DFT results

(112̄0)-oriented CaPtAs surface (P6̄m2), slab thickness = 4.2 Å by r2SCAN meta-GGA -> mean NN distance 2.595 angstrom, distance between the top and bottom atomic planes of the slab 3.119 angstrom, min. internuclear distance 2.395 angstrom
(110)-oriented Sc₂FeAg surface (P4/mmm), slab thickness = 8.8 Å by WC (remark: doubtful) -> calculated band gap Eg 0.00 eV
Ti7VSi8 (Pmmm) by r²SCAN+SOC -> ΔHf -0.51 eV per atom
Ni₃In (P6₃/mmc), In-site W (WIn), site fraction 1/6 by HSE06 hybrid DFT (remark: doubtful: the average over energy may be far from the value at the Fermi level itself, and can even change the other way) -> density of states N(E) averaged over approximately EF ± 0.4 eV 0.374 states/eV per atom
In4As3PS4 (Cm) by DFT (PBEsol) -> mass density 5.545 g/cm^3, mean NN distance 2.522 angstrom, lattice parameter a 7.913 angstrom, lattice constant b 7.611 angstrom, lattice parameter c 9.060 angstrom, conventional unit cell angle β 112.2 degrees
HfNb3CN2 (Imm2), (010) surface, 11.1 Å film by HSE06 hybrid DFT -> density of states N(E) averaged over approximately EF ± 0.2 eV 0.350 states/eV per atom
SrTlO₂Br (P2₁/m) by MACE-MPA-0 (machine-learned potential) -> softest optical mode frequency at q = 0 (negative if unstable) 49.52 cm⁻¹
CaCo4In6 (I-42m), (100) surface, 9.9 Å film by HSE06 hybrid DFT (remark: doubtful: it includes the strain energy of another functional's geometry) -> surface energy 0.99 J/m²
Sc2HfB6 (P6/mmm), neutral B vacancy, 27-atom cell, from the pure elements by r²SCAN+SOC -> formation energy E_f 3.80 eV
(010)-oriented Rb₂CuTaSe₄ surface (Fddd), slab thickness = 13.8 Å by PET-OMat-S+D3(BJ) (machine-learned potential) -> surface energy 0.36 J/m²
(100)-oriented MgAg₂GeS₄ surface (I4̄), slab thickness = 8.5 Å by r²SCAN+rVV10 -> surface energy 0.79 J/m²
Cu3SbS4 (Pmn21), Nb substituting for Sb, 1 in 4 by DFT (PBEsol) -> substitution energy E_sub -2.30 eV
Sn11Si (C2) by HSE06 hybrid DFT (remark: doubtful: two programs disagree under PBEsol) -> alloy formation energy referenced to the P43212 phases of silicon and tin 35.41 meV per atom
Ag₁₂In₃Au (Im3̄m) by r2SCAN meta-GGA -> density of states N(E) averaged over approximately EF ± 0.4 eV 0.263 states/eV per atom, alloy formation enthalpy from the Pm3̄m parent compounds Ag₃In and Ag₃Au -1.070 meV per atom
La₄MnOSe₆ (P6₃mc) by HSE06 hybrid DFT -> calculated largest gap near EF 2.716 eV, calculated energy gap between occupied and unoccupied states 2.716 eV, largest single-site spin moment (m_max) 4.480 μ_B
(112̄0)-oriented Ti₄AlGeN₂ surface (P6̄m2), slab thickness = 4.5 Å by r2SCAN meta-GGA -> mean NN distance 2.154 angstrom, distance between the top and bottom atomic planes of the slab 2.897 angstrom, min. internuclear distance 1.927 angstrom
CuAgBrCl₃ (P1) by rev-vdW-DF2 -> ΔHf -0.54 eV per atom
pyrite PdN2 (Pa-3), (110) surface, 3.4 Å film by HSE06 hybrid DFT -> calculated minimum direct energy gap 1.406 eV
BaHf₃N₄ (P6₃/mmc), Hf-site Ti (TiHf) (site 2 of 2), site fraction 1/18 by r2SCAN meta-GGA -> density of states N(E) averaged over approximately EF ± 0.4 eV 0.271 states/eV per atom
NbV₂Ga₂ (C2/m) by vdW-DF-C09 -> density of states N(E) averaged over approximately EF ± 0.2 eV 0.585 states/eV per atom
scheelite-type ScVO₄ (I4₁/a), vanadium-site Re (Re_V), site fraction 1/8 by r2SCAN meta-GGA -> calculated largest gap near EF 1.690 eV, calculated energy gap between occupied and unoccupied states 0.118 eV; vs experimental value: undoped ScVO4 (I41/amd): optical gap = 3.49 eV (77 K, lowest band of the luminescence excitation spectrum)
Zr₃O (R3̄c), Zr-site Pb (PbZr), site fraction 1/24 by rev-vdW-DF2 -> density of states N(E) averaged over approximately EF ± 0.4 eV 0.658 states/eV per atom
HfTi₂VSi₈ (P1), neutral vanadium-on-Si antisite (next to 2 Hf, 2 Si and 4 Ti), cell size N_atoms = 36 by r²SCAN+SOC -> density of states N(E) averaged over approximately EF ± 0.4 eV 0.381 states/eV per atom
(100)-oriented Ca₆ZnGa surface (I4/mmm), slab thickness = 10.5 Å by DFT (PBEsol) -> surface energy 0.60 J/m²